Calculated properties

ordered Cs0.5K0.5InF3 (space group R3, #146) by DFT (LDA) => calculated band gap 2.93 eV
ordered Al0.5Ga1.5Te3 (space group R-3, #148) by hybrid DFT (HSE06) => calculated band gap 0.00 eV
CuInTe2 (space group I-42d), -2.25% uniaxial strain along [001], other dimensions held by DFT-PBEsol => energy relative to the unstrained cell 3.418 meV/atom, uniaxial stress, positive in tension -1.580 GPa
Sr3NiN2O (space group P4/mmm, #123), +1.5% biaxial strain parallel to (001) by DFT (r2SCAN) => magnetic moment 0.00 μB/atom
SnGe2Se3 (space group P21/m) by hybrid DFT (HSE06) => calculated band gap 0.44 eV
CuZnGaSe3 (space group Cc, #9) by DFT (r2SCAN) => electron effective mass 0.09 m_e
Cr2PtPdNi2 (space group P4/mmm) by DFT-PBEsol (remark: not the ground state; doubtful) => volume 12.2 Å³/atom
C5H4N2O2 (space group P2_1/m, #11), -2% uniaxial strain parallel to [010] by DFT (LDA) => calculated smallest direct gap 2.672 eV
SnB2VO6 (space group R-3), -1.6% uniaxial strain along [0001] by OFR2 => largest spin moment on one atom 0.999 μB
In2Ga3AlAs6 (space group C222), +3% biaxial strain in the (001) plane by GW (G0W0@HSE06) => calculated band gap 0.89 eV
CdY2GaO (space group P4/mmm, #123) by HISS => density of states within about 0.2 eV of the Fermi level 0.364 states/eV per atom
MgPbSn2Te4 (space group Imma), Imma order with 62% unlike pairs by PET-OMAD-S (machine-learned potential) => formation energy -0.42 eV/atom
Rh2Sn3Pb (space group Fmm2, #42) by hybrid DFT (HSE06) => volume 20.0 Å³/atom
BaRu2AsP (space group I4mm, #107) by DFT (r2SCAN) => formation energy -0.95 eV/atom
Hf2TaNbCr8 (space group P-4m2) by DFT (r2SCAN) => bulk modulus 227 GPa
VTi2Si2C5 (space group P3m1, #156), +1.5% biaxial strain parallel to (11-20) by hybrid DFT (HSE06) => calculated band gap 0.00 eV
Mg2Pd5Ag3Au2 (space group Cm, #8), pressurized to 2.5 GPa by TM => volume 15.5 Å³/atom
SnSb6Te10 (space group R-3m, #166) by rVV10 => formation energy -0.14 eV/atom
SnGeSeTe (space group Pm), -3% biaxial strain in the (001) plane by r2SCAN+rVV10 => volume 26.7 Å³/atom
BaPd2As2 (space group C2/m, #12), pressurized to 3 GPa by DFT-PBEsol => volume 19.8 Å³/atom
La4MnPdN4 (space group Cmmm, #65) by DFT (r2SCAN) (remark: doubtful: two programs disagree under PBEsol) => largest spin moment on one atom 3.600 μB
HgS (space group R3m) by SOGGA => bulk modulus 62 GPa [observed: HgS (cinnabar): bulk modulus = 19.4 GPa (isothermal, powder XRD)]
PtPdSi2 (space group R3m, #160) by PET-OMat-S (machine-learned potential) => shear modulus (Hill average) 18.94 GPa, Young's modulus (Hill average) 54.42 GPa, energy relative to the Fm-3m structure -58.37 meV/atom, Poisson's ratio (Hill average) 0.436
Co4NiCu (space group P-6) by WC => calculated band gap 0.00 eV
SiO2 (space group P-3m1, #164) by r2SCAN+D3(BJ) => density 3.573 g/cm³, mean distance to the nearest neighbour 1.787 Å, lattice constant a 2.673 Å, lattice constant c 4.512 Å, mean distance from the O site to its 3 nearest neighbours 1.787 Å [observed: SiO2 (amorphous, fused quartz fiber): density = 2.2 g/cm³]
tetragonal BiOBr (space group P4/nmm) by evGW0@r2SCAN => onset of strong absorption (10 per μm) 5.029 eV, reflectance at 589 nm 16.78 %, refractive index at 589 nm 2.388, extinction coefficient at 589 nm 0.000, refractive index at 193 nm 3.483, extinction coefficient at 193 nm 1.689 [observed: BiOBr (layered BiOBr, P4/nmm): refractive index = 2.2 (nanostructure, at 1550 nm, in the basal plane, spectral ellipsometry)]
Mn2TiS4 (space group Cm), +1.6% biaxial strain in the (001) plane by DFT-PBEsol => calculated band gap 0.00 eV
antiperovskite Lu3AlC (space group Pm-3m) by DFT (r2SCAN) => density of states within about 0.2 eV of the Fermi level 0.123 states/eV per atom, shear modulus (Hill average) 80.90 GPa, Young's modulus (Hill average) 188.8 GPa, elastic constant C11 216.2 GPa, elastic constant C12 33.57 GPa, elastic constant C44 74.63 GPa
C20H14N4 (space group P-1), at 3 GPa by DD-RSH-CAM => calculated band gap 3.35 eV
Ge3Sn8C (space group P3m1, #156) by hybrid DFT (HSE06) (remark: doubtful: it includes the strain energy of another functional's geometry) => formation energy 0.33 eV/atom
CTe2 (space group Cmce, #64), pressurized to 0.5 GPa by HSE06+D3 => calculated band gap 1.06 eV
Mg2Al (space group P21/m) by DFT-PBEsol => formation energy 0.03 eV/atom